Calculated properties

GW (G₀W₀@PBE) run on rock-salt strontium monotelluride (No. 225), uniaxial strain ε = -2% along [001] finished: calculated smallest direct gap = 3.430 eV; vs experimental value: unstrained SrTe (Fm-3m): smallest direct gap = 3.6 eV (optical spectroscopy)
HSE06@PBE run on hexagonal InGaO3 (No. 194), uniaxial strain ε = +1.6% along [0001] finished: calculated smallest direct gap = 3.308 eV; vs experimental value: unstrained InGaO3 (β-Ga2O3 type, C2/m): band gap = 3.3 eV (approximate)
HSE06@PBE run on tetragonal GaAlN2 (No. 123) finished: calculated smallest direct gap = 3.447 eV
HSE06 hybrid DFT run on rock-salt lead monoselenide (No. 225), uniaxial strain ε = +3.6% along [001] finished: calculated smallest direct gap = 0.792 eV; vs experimental value: unstrained PbSe (rocksalt, Fm-3m): smallest direct gap = 0.29 eV (300 K, direct)
GW (G₀W₀@PBE) run on 3C-SiC (F-43m), +4.5% uniaxial strain along [111], other dimensions held finished: calculated smallest direct gap = 5.244 eV; vs experimental value: unstrained SiC (3C, F-43m): smallest direct gap = 6.0 eV (298 K)
HSE06+D3(BJ) run on indium mononitride (InN), at 15 gigapascals finished: calculated smallest direct gap = 1.108 eV; vs experimental value: InN (wurtzite, P63mc) at ambient pressure: band gap = 0.7 eV (298 K, approximate)
DFT (PBEsol) run on alpha-AlF3 (R-3c), at 10 GPa finished: calculated smallest direct gap = 8.512 eV; vs experimental value: AlF3 (R-3c) at ambient pressure: band gap = 11.0 eV (approximate value)
HSE03 run on tetragonal germanium(IV) oxide, +3% isotropic strain within the (001) plane finished: calculated smallest direct gap = 3.049 eV; vs experimental value: unstrained GeO2 (rutile, P42/mnm): band gap = 4.68 eV
GW (G₀W₀@PBE) run on fluorite-type barium dichloride finished: calculated smallest direct gap = 8.024 eV
PBEsol+D3(BJ) run on rock-salt magnesium monosulfide (No. 225) finished: calculated smallest direct gap = 4.007 eV
GW (G₀W₀@PBEsol) run on rhombohedral potassium lanthanum sulfide (KLaS2) (No. 166) finished: calculated smallest direct gap = 4.343 eV
MS2 run on Al2BP3 (P3m1), -1.6% biaxial strain in the (0001) plane finished: calculated smallest direct gap = 1.995 eV